hexagonal Pd₂Ge by PET-MAD-S 1.6 (machine-learned potential) → C44 64.67 GPa, Poisson's ratio (Voigt–Reuss–Hill average) 0.394, polycrystalline longitudinal elastic wave velocity vl 4.397 km s⁻¹, polycrystalline shear wave velocity 1.839 km s⁻¹, Debye temperature (elastic) 250.8 K
ordered Mg₀.₂₅Zn₀.₇₅Se (space group P-43m) by LDA → C44 31.72 GPa, Poisson's ratio (Voigt–Reuss–Hill average) 0.331, polycrystalline longitudinal elastic wave velocity vl 4.415 km s⁻¹, polycrystalline shear wave velocity 2.219 km s⁻¹, Debye temperature (elastic) 259.7 K
PtCo₂Pd (space group P3m1) by PET-OMat-S (machine-learned potential) → C44 57.32 GPa, Poisson's ratio (Voigt–Reuss–Hill average) 0.324, polycrystalline longitudinal elastic wave velocity vl 4.811 km s⁻¹, polycrystalline shear wave velocity 2.453 km s⁻¹, Debye temperature (elastic) 344.1 K
CaY₂GaO (space group P4/mmm) by MACE-MPA-0 (machine-learned potential) → C44 51.38 GPa, Poisson's ratio (Voigt–Reuss–Hill average) 0.235, polycrystalline longitudinal elastic wave velocity vl 5.355 km s⁻¹, polycrystalline shear wave velocity 3.151 km s⁻¹, Debye temperature (elastic) 375.9 K
BeHgSiSe₄ (space group I-4), in the BeHgGeSe₄ lattice by PET-OMAD-S (machine-learned potential) → C44 32.33 GPa, Poisson's ratio (Voigt–Reuss–Hill average) 0.240, polycrystalline longitudinal elastic wave velocity vl 3.555 km s⁻¹, polycrystalline shear wave velocity 2.078 km s⁻¹, Debye temperature (elastic) 239.8 K
Ti₅In₁₁ (space group P4mm) by PET-OMAD-S (machine-learned potential) → C44 38.78 GPa, Poisson's ratio (Voigt–Reuss–Hill average) 0.309, polycrystalline longitudinal elastic wave velocity vl 4.189 km s⁻¹, polycrystalline shear wave velocity 2.203 km s⁻¹, Debye temperature (elastic) 270.4 K
ZrNb₃O₆ (space group R-3) by MACE-MPA-0 (machine-learned potential) → C44 57.02 GPa, Poisson's ratio (Voigt–Reuss–Hill average) 0.326, polycrystalline longitudinal elastic wave velocity vl 5.975 km s⁻¹, polycrystalline shear wave velocity 3.033 km s⁻¹, Debye temperature (elastic) 414.8 K
Ba₂SrSn₂O₇ (space group I4/mmm) by SevenNet-l3i5 (machine-learned potential) → C44 55.45 GPa, Poisson's ratio (Voigt–Reuss–Hill average) 0.259, polycrystalline longitudinal elastic wave velocity vl 5.599 km s⁻¹, polycrystalline shear wave velocity 3.195 km s⁻¹, Debye temperature (elastic) 422.2 K
Zn2SnSiO6 (space group R3) by rigid-ion Morse (force field) → C44 88.97 GPa, Poisson's ratio (Voigt–Reuss–Hill average) 0.308, polycrystalline longitudinal elastic wave velocity vl 7.414 km s⁻¹, polycrystalline shear wave velocity 3.905 km s⁻¹, Debye temperature (elastic) 606.2 K
CoPtCu₅ (space group R3m) by MACE-MPA-0 (machine-learned potential) → C44 49.21 GPa, Poisson's ratio (Voigt–Reuss–Hill average) 0.326, polycrystalline longitudinal elastic wave velocity vl 4.671 km s⁻¹, polycrystalline shear wave velocity 2.371 km s⁻¹, Debye temperature (elastic) 340.0 K
CsNaOsO4 (space group I-4) by MACE-MPA-0 (machine-learned potential) → C44 2.22 GPa, Poisson's ratio (Voigt–Reuss–Hill average) 0.372, polycrystalline longitudinal elastic wave velocity vl 2.367 km s⁻¹, polycrystalline shear wave velocity 1.068 km s⁻¹, Debye temperature (elastic) 124.6 K
ZrCo₂P₂ (space group P-3m1) by MACE-MPA-0 (machine-learned potential) → C44 97.50 GPa, Poisson's ratio (Voigt–Reuss–Hill average) 0.289, polycrystalline longitudinal elastic wave velocity vl 6.266 km s⁻¹, polycrystalline shear wave velocity 3.412 km s⁻¹, Debye temperature (elastic) 469.0 K
Zr₂CuAl (space group P4/mmm) by SevenNet-l3i5 (machine-learned potential) → C44 52.82 GPa, Poisson's ratio (Voigt–Reuss–Hill average) 0.364, polycrystalline longitudinal elastic wave velocity vl 4.859 km s⁻¹, polycrystalline shear wave velocity 2.244 km s⁻¹, Debye temperature (elastic) 284.5 K
Hg₃S₂Se (space group R3m) by Stillinger-Weber (force field) → C44 20.00 GPa, Poisson's ratio (Voigt–Reuss–Hill average) 0.341, polycrystalline longitudinal elastic wave velocity vl 3.410 km s⁻¹, polycrystalline shear wave velocity 1.676 km s⁻¹, Debye temperature (elastic) 189.0 K
Cs₂CdF₄ (space group I4/mmm), in the Cs₂MnF₄ lattice by HSE → C44 8.26 GPa, Poisson's ratio (Voigt–Reuss–Hill average) 0.356, polycrystalline longitudinal elastic wave velocity vl 3.676 km s⁻¹, polycrystalline shear wave velocity 1.739 km s⁻¹, Debye temperature (elastic) 214.1 K
ZrNi₂Si₂ (space group I4/mmm) by SevenNet-l3i5 (machine-learned potential) → C44 62.07 GPa, Poisson's ratio (Voigt–Reuss–Hill average) 0.363, polycrystalline longitudinal elastic wave velocity vl 6.345 km s⁻¹, polycrystalline shear wave velocity 2.944 km s⁻¹, Debye temperature (elastic) 411.4 K
ordered Cd₀.₅Hg₀.₅Se₀.₂₅Te₀.₇₅ (space group P3m1) by Stillinger-Weber (force field) → C44 16.21 GPa, Poisson's ratio (Voigt–Reuss–Hill average) 0.321, polycrystalline longitudinal elastic wave velocity vl 3.135 km s⁻¹, polycrystalline shear wave velocity 1.609 km s⁻¹, Debye temperature (elastic) 168.3 K
La₃Cu₇Pd₂ (space group R-3m) by PET-OMat-S (machine-learned potential) → C44 23.60 GPa, Poisson's ratio (Voigt–Reuss–Hill average) 0.371, polycrystalline longitudinal elastic wave velocity vl 3.812 km s⁻¹, polycrystalline shear wave velocity 1.726 km s⁻¹, Debye temperature (elastic) 222.2 K
MgPd₄Cu₄ (space group I4/mmm) by PET-OMat-S (machine-learned potential) → C44 74.11 GPa, Poisson's ratio (Voigt–Reuss–Hill average) 0.336, polycrystalline longitudinal elastic wave velocity vl 4.602 km s⁻¹, polycrystalline shear wave velocity 2.287 km s⁻¹, Debye temperature (elastic) 317.5 K
Mo₂Ag₂CoAl₃ (space group P4mm) by EAM (force field) → C44 47.30 GPa, Poisson's ratio (Voigt–Reuss–Hill average) 0.345
Sc₃Pd₂Ga₄ (space group P-6) by PET-OMAD-S (machine-learned potential) → C44 71.79 GPa, Poisson's ratio (Voigt–Reuss–Hill average) 0.316, polycrystalline longitudinal elastic wave velocity vl 4.793 km s⁻¹, polycrystalline shear wave velocity 2.486 km s⁻¹, Debye temperature (elastic) 322.1 K
PdPt₄Ni₃ (space group I4/mmm) by EAM (force field) → C44 87.50 GPa, Poisson's ratio (Voigt–Reuss–Hill average) 0.379, polycrystalline longitudinal elastic wave velocity vl 4.316 km s⁻¹, polycrystalline shear wave velocity 1.908 km s⁻¹, Debye temperature (elastic) 271.2 K
AsIn₂AlO₆ (space group R3) by CHGNet 0.3.0 (machine-learned potential) → C44 13.87 GPa, Poisson's ratio (Voigt–Reuss–Hill average) 0.341, polycrystalline longitudinal elastic wave velocity vl 4.328 km s⁻¹, polycrystalline shear wave velocity 2.124 km s⁻¹, Debye temperature (elastic) 303.9 K
SnZnTe₂ (space group P3m1) by rev-vdW-DF2 → C44 7.33 GPa, Poisson's ratio (Voigt–Reuss–Hill average) 0.288
CrSi₂ (space group P4/mmm) by MACE-MPA-0 (machine-learned potential) (remark: not the ground state) → C44 76.92 GPa, Poisson's ratio (Voigt–Reuss–Hill average) 0.332, polycrystalline longitudinal elastic wave velocity vl 6.491 km s⁻¹, polycrystalline shear wave velocity 3.255 km s⁻¹, Debye temperature (elastic) 454.8 K; vs observed: CrSi2 (P6222): Poisson's ratio 0.16 (single crystal), Debye temperature 793 K (single crystal, from elastic constants, from the single-crystal elastic constants of Nakamura)
La₂MnIr₃As₄ (space group P-4m2) by SevenNet-0 (machine-learned potential) → C44 15.24 GPa, Poisson's ratio (Voigt–Reuss–Hill average) 0.424, polycrystalline longitudinal elastic wave velocity vl 3.507 km s⁻¹, polycrystalline shear wave velocity 1.274 km s⁻¹, Debye temperature (elastic) 160.9 K
Ni₂AuCuSn₄ (space group P-3m1) by PET-OMat-S (machine-learned potential) → C44 48.24 GPa, Poisson's ratio (Voigt–Reuss–Hill average) 0.326, polycrystalline longitudinal elastic wave velocity vl 3.933 km s⁻¹, polycrystalline shear wave velocity 1.997 km s⁻¹, Debye temperature (elastic) 249.0 K
Nb₈Re (space group I4/mmm) by MACE-MPA-0 (machine-learned potential) → C44 8.52 GPa, Poisson's ratio (Voigt–Reuss–Hill average) 0.431, polycrystalline longitudinal elastic wave velocity vl 4.977 km s⁻¹, polycrystalline shear wave velocity 1.736 km s⁻¹, Debye temperature (elastic) 225.3 K
Pt₅CuP (space group P4/mmm) by PET-OMat-S (machine-learned potential) → C44 57.73 GPa, Poisson's ratio (Voigt–Reuss–Hill average) 0.365, polycrystalline longitudinal elastic wave velocity vl 4.211 km s⁻¹, polycrystalline shear wave velocity 1.940 km s⁻¹, Debye temperature (elastic) 263.1 K
ordered Cs₀.₅Rb₀.₅BrF₂ (space group R-3m) by PET-MAD-S 1.6 (machine-learned potential) → C44 11.87 GPa, Poisson's ratio (Voigt–Reuss–Hill average) 0.331, polycrystalline longitudinal elastic wave velocity vl 2.605 km s⁻¹, polycrystalline shear wave velocity 1.310 km s⁻¹, Debye temperature (elastic) 155.3 K
Mg₆SnAl (space group P4/mmm) by LDA (remark: doubtful: the k-mesh, or the interpolation on it, may be too coarse) → C44 22.00 GPa
ordered Mg₀.₆Hg₀.₄S₀.₆Te₀.₄ (space group I-4m2) by PET-MAD-S 1.6 (machine-learned potential) → C44 24.36 GPa, Poisson's ratio (Voigt–Reuss–Hill average) 0.339, polycrystalline longitudinal elastic wave velocity vl 3.811 km s⁻¹, polycrystalline shear wave velocity 1.881 km s⁻¹, Debye temperature (elastic) 207.6 K